First-principles data

molybdenum trioxide (MoO₃) (R3c) was studied in r2SCAN, where its volume equals 13.5 Å³ per atom. Experiment gives MoO3 (Pnma) a volume of 12.69 Å³/atom (diffraction). Within r2SCAN, α-gallium oxyhydroxide is found to have a volume of 8.2 Å³ per atom. Measurements on GaO(OH) (Pnma) find a volume of 8.21 Å³/atom (303 K, diffraction).